{"formula": "monoclinic barium molybdenum oxide (Ba₃MoO₆)", "sg": "P2₁/c", "xc": "r²SCAN", "compression modulus [GPa]": 103}
{"formula": "tetragonal Sr₂Pd₅Cu₂Bi intermetallic", "sg": "P4/mbm", "xc": "r²SCAN", "ρ × λ (worst axis) [×10⁻¹⁶ Ω m²]": 44.0}
{"formula": "Ta3Cr", "sg": "Immm", "xc": "r²SCAN", "perceptual lightness L*": 78, "colour parameter a*": 1, "b*": -2, "C*": 2}
{"formula": "Zr3IrAu2Al3", "sg": "P-62m", "xc": "r²SCAN", "number of 4d electrons per zirconium atom in filled states": 3.0, "E_F-referenced center of mass of the occupied Zr 4d partial DOS [eV]": -2.20, "number of 5d electrons per iridium atom in filled states": 8.0, "E_F-referenced center of mass of the occupied Ir 5d partial DOS [eV]": -3.30, "number of 5d electrons per gold atom in filled states": 9.4, "E_F-referenced center of mass of the occupied Au 5d partial DOS [eV]": -5.63}
{"formula": "tetragonal strontium magnesium gallium germanide (SrMgGaGe₂)", "sg": "I-4m2", "xc": "r²SCAN", "ρ × λ (worst axis) [×10⁻¹⁶ Ω m²]": 36.1}
{"formula": "La4SnBiTe2", "sg": "P2/m", "xc": "r2SCAN+rVV10", "calculated energy gap including spin-orbit interaction [eV]": 0.00}
{"formula": "hexagonal Sc₃Pd₂Zn₃ intermetallic", "sg": "P-62m", "xc": "r²SCAN", "volume-normalised absorption cross-section of a small spherical particle in water over 400–700 nm [μm²/μm³]": 22, "volume-normalised absorption cross-section of a small spherical particle in water over 700–1350 nm [μm²/μm³]": 4.8}
{"formula": "rhombohedral calcium titanate", "sg": "R-3c", "experiment": "CaTiO3 (Pnma): band gap = 3.3 eV (powder, diffuse reflectance)", "xc": "HSE06", "calculated bandgap [eV]": 3.89}
{"formula": "L21 Co₂CrAl", "xc": "r²SCAN", "avg. Bader charge (Co) [e]": -1.30, "avg. Bader charge (Cr) [e]": 0.65, "avg. Bader charge (Al) [e]": 1.95}
{"formula": "LaCo2GeP", "sg": "I4mm", "xc": "r²SCAN", "reflectance at a wavelength of 450 nm [%]": 43, "reflectance at a wavelength of 550 nm [%]": 38, "reflectance at a wavelength of 633 nm [%]": 45, "reflectance at a wavelength of 650 nm [%]": 46}
{"formula": "cubic Ba₄Pt intermetallic", "sg": "Pm-3m", "xc": "r²SCAN", "density of states at the Fermi level [per eV per atom]": 0.85}
{"formula": "tetragonal lead telluride (PbTe₃)", "sg": "I4/mmm", "xc": "r2SCAN+rVV10", "minimum lead–tellurium bond distance d_min [Å]": 3.19}